DFT results

formula; space group; case; method; remark; result; experimental value
GeSi3; P-4m2; -; SevenNet-l3i5 (machine-learned potential); -; volume 21.2 Å³ per atom; -
K2Co2Ge2O7; Ama2; -; PBE+U; -; volume 15.4 Å³ per atom; -
LaBiGa2O6; P4/mmm; at 12 GPa; DFT (PBE); doubtful; mean electron mass 0.43 electron masses; -
NaMgHBr2; Pmmm; -; PBE+U; -; mean electron mass 0.37 electron masses; -
CdBe3S3Se; P3m1; -; GLLB-SC; -; mean electron mass 0.45 electron masses; -
MgCd2STe2; Imm2; -; DFT (LDA); -; "transverse speed of sound in a polycrystal 1.626 km/s; elastic Debye temperature 178.1 K"; -
Ru2AlO4; Fd-3m; -; DFT (PBEsol); -; calculated band gap 0.00 eV; -
NaFe4Sb12 skutterudite; -; -; r2SCAN+rVV10; -; "density of states within about 0.4 eV of the Fermi level 0.386 states/eV per atom; spin polarisation near the Fermi level -76.10 %; largest spin moment on one atom 1.120 μB"; ordered moment 0.25 μB (for Fe)
IrPtO4; Pmmm; -1.5% biaxial strain in (001), no Poisson relaxation; MACE-MPA-0 (machine-learned potential); -; "energy relative to the unstrained cell 9.365 meV/atom; mean in-plane stress, positive in tension -9.373 GPa"; -
K6Si2O7; P21/c; +2.4% uniaxial strain along [010]; DFT (LDA); -; calculated smallest direct gap 3.477 eV; -
Cd2AlO4; Fd-3m; -; PET-OMat-S (machine-learned potential); -; lowest optical phonon at the zone centre (negative if imaginary) 65.38 cm⁻¹; -
GaAl2PAs2; I-4m2; biaxial ε_∥ = +2%, (001) plane; DFT (PBE); -; "lattice constant a 4.088 Å; lattice constant c 16.61 Å; density 3.645 g/cm³; mean distance to the nearest neighbour 2.457 Å; shortest distance from Ga to its first shell of neighbours 2.495 Å; longest distance from Ga to its first shell of neighbours 2.495 Å"; -